DFT results

At the HSE06+D3(BJ) level, orthorhombic TiNb₂WSe₈ in Pmm2, no. 25 (remark: doubtful) shows a net magnetic moment of 0.15 μB/atom.
At the r²SCAN level, MoRuIrO6 in P3m1 shows a net magnetic moment of 0.22 μB/atom.
At the GGA-PBEsol level, orthorhombic Ru₂Ir₄CoCu in C222, no. 21 (remark: doubtful) shows a net magnetic moment of 0.04 μB/atom.
According to r2SCAN+rVV10, triclinic C₂₀H₁₄MnS₁₀ in P-1, no. 2 has a net magnetic moment of 0.07 μB/atom.
According to r2SCAN+SOC, trigonal Ni₂CoAl₃ in P3m1, no. 156 has a net magnetic moment of 0.29 μB/atom.
According to PBEsol+U, rhombohedral TiFeO₃ in R-3m, no. 166 (in the TiRuO₃ lattice) has a net magnetic moment of 0.86 μB/atom.
According to GGA-PBEsol, tetragonal UNi₂Ge₂ in I4/mmm, no. 139 ((100) in-plane biaxial strain of +2%) has a net magnetic moment of 0.00 μB/atom.
At the r²SCAN level, orthorhombic Mn₃Ni₅ in Cmmm, no. 65 shows a net magnetic moment of 1.79 μB/atom.
In experiments on Ni0.75Pd0.25 (alloy, Fm-3m), the saturation moment per atom is 0.59 μB. At the LDA level, orthorhombic Ni₃Pd in Imm2, no. 44 shows a net magnetic moment of 0.55 μB/atom.
According to GGA-PBEsol, orthorhombic CrAg₃Te₄ in Imm2, no. 44 has a net magnetic moment of 0.25 μB/atom.
At the r²SCAN level, orthorhombic AlMnSb₂O₈ in Cmmm, no. 65 (in the CrMnSb₂O₈ lattice) shows a net magnetic moment of 0.33 μB/atom.
According to MGGAC, rhombohedral CsCrTe₂ in R3m, no. 160 has a net magnetic moment of 0.75 μB/atom.
At the HSE level, tetragonal Cu₂CrSiSe₄ in I-42m, no. 121 shows a net magnetic moment of 0.50 μB/atom.
At the HSE level, rhombohedral Fe₆C₃N₂ in R-3m, no. 166 (in the Al₆C₃N₂ lattice) shows a net magnetic moment of 1.75 μB/atom.
According to mBJ, SrRuFeO6 in P-31c (-4.5% biaxial strain in the (0001) plane) has a net magnetic moment of 0.67 μB/atom.
At the HSEsol level, tetragonal FePd₅Sb in P4/mmm, no. 123 (under uniaxial strain of -1.5% in the [110] direction) shows a net magnetic moment of 0.00 μB/atom.